Computed values

ordered In₀.₇₅Ga₀.₂₅N (space group Cm, monoclinic) by HSE06 hybrid DFT => valence band complexity factor Nv*K* from HSE06 1.1, smallest principal hole effective mass (HSE06) 0.71 m_e, HSE06-calculated hole mass mh along the highest-mass direction 2.16 m_e, HSE06 minimum direct VB1–VB2 splitting near the VBM 0.02 eV, assured hole complexity factor calculated with the HSE06 hybrid functional 1.1, assured m*_DOS,h (HSE06) 1.30 m_e
Ca₂O₈Zr₃ (space group C2/m, monoclinic) by r2SCAN meta-GGA => largest eigenvalue of κ_lat (r2SCAN, phonon BTE, T = 600 K) 3.78 W m⁻¹ K⁻¹
MoNdO₄ (space group P2₁/c, monoclinic) by HSE06 hybrid DFT => average volume per atom 12.8 Å³ per atom
MgGa2GeN4 (space group Pmn21), temperature: 300 by Boltzmann equation in the hybrid HSE06 => mean phonon thermal conductivity at 300 K from Boltzmann transport with the HSE06 hybrid functional 95.55 W m⁻¹ K⁻¹, phonon thermal conductivity κph at 300 K in the direction of poorest heat conduction, calculated with HSE06 93.3 W m⁻¹ K⁻¹, ratio of maximum to minimum directional lattice thermal conductivity at 300 K from the Boltzmann transport equation with HSE06 1.04, avg. phonon linewidth/frequency (300 K, BTE, HSE06) 0.42 %, relative coherence contribution to the lattice thermal conductivity at 300 K (BTE, HSE06) 0.17 %
CsCuHfTe3 (space group P21/m) by r2SCAN meta-GGA => formation enthalpy -0.94 eV atom⁻¹
Ca₂O₃Yb(10-12) (space group P-3m1, trigonal) by r2SCAN meta-GGA => workfunction 2.47 eV
Ni₅SnZn₂ (space group Cmmm, orthorhombic) by r2SCAN meta-GGA => computed bandgap 0.00 eV
D-type erbium disilicate by HSE06 hybrid DFT (remark: 4f levels left out) => computed bandgap 6.76 eV
NiAs-type scandium monotelluride (space group P6₃/mmc, hexagonal) by Ziman's formula (on r²SCAN's electron-phonon coupling, with PBEsol's spin-orbit correction) => phonon-limited TCR at 300 K (r2SCAN, including any SOC correction) 0.359 % per K
SrCaAl2Si2N6 (space group P1), (010) surface by r²SCAN+rVV10 => surface energy γ 1.67 J/m^2
ReTiW(010) (space group Cmcm, orthorhombic) by r2SCAN meta-GGA => workfunction 4.82 eV
Er₄Ni₃Si(001) (space group Pmm2, orthorhombic), without spin polarization by r2SCAN meta-GGA => surface energy γ 0.96 J/m^2
Ca2Pd2Sn (space group C2/c), (010) surface by r2SCAN meta-GGA => surface energy γ 0.91 J/m^2
Sc₂Te (space group Pnma, orthorhombic) by r2SCAN meta-GGA => mass density 5.08 g/cm^3, energy relative to the most stable decomposition products -7 meV/atom, energy of cohesion 4.37 eV atom⁻¹, DOS(EF) 0.80 per eV per atom
dysprosium bismuthide (DyBi) (space group Fm-3m, cubic) by r2SCAN meta-GGA (remark: 4f levels left out) => computed bandgap 0.00 eV [lab value: band gap = 0 eV (metallic, no gap)]
Fe₂GaNi₅ (space group Fmmm, orthorhombic) by r²SCAN+DMFT at 600 K with a fixed double counting, paramagnetic, with an assumed rate for phonons => ρ_DMFT(600 K) 101 μΩ·cm, Seebeck coefficient S of the paramagnetic phase at T = 600 K from DMFT 4 μV/K
Au₃In₅La₂(010) (space group Cmc2₁, orthorhombic) by r2SCAN meta-GGA => workfunction 4.22 eV
Ba₃O₉Y₄ (space group R3, rhombohedral) by r2SCAN meta-GGA => net magnetization 0.00 μB/atom
MnO₁₂Sb₄ (space group P2, monoclinic) by r²SCAN+U => formation enthalpy -1.50 eV atom⁻¹
LaMnPN (space group P4/nmm) by r2SCAN meta-GGA => formation enthalpy -0.94 eV atom⁻¹
In₃Li₆Tl (space group P2₁/m, monoclinic) by r2SCAN meta-GGA => current spin polarization (I_maj − I_min)/(I_maj + I_min) 0.00 %, lowest Drude plasma frequency in any crystal direction 4.10 eV, highest Drude plasma frequency along any direction 5.18 eV, ρλ product 18.9 10⁻¹⁶ Ω m², ρλ along the best axis 15.1 10⁻¹⁶ Ω m², ρλ along the worst axis 23.4 10⁻¹⁶ Ω m²
LuSc3Mn4Si4 (space group Pm) by r²SCAN+rVV10 => maximum local moment m_max 3.42 μ_B, magnetisation μ0M 0.00 T, absolute spin polarisation at the Fermi level 0.00 %, energetic preference for ferromagnetism over the lowest-lying alternative ordering -128 meV per magnetic atom
GaN₂Y (space group Pna2₁, orthorhombic) by r2SCAN meta-GGA => computed Kane energy at the minimum direct band gap 0.00 eV
Ni₂Ru (space group Immm, orthorhombic) by r2SCAN meta-GGA => mass density 10.37 g/cm^3, energy relative to the most stable decomposition products 137 meV/atom, energy of cohesion 5.06 eV atom⁻¹, DOS(EF) 1.22 per eV per atom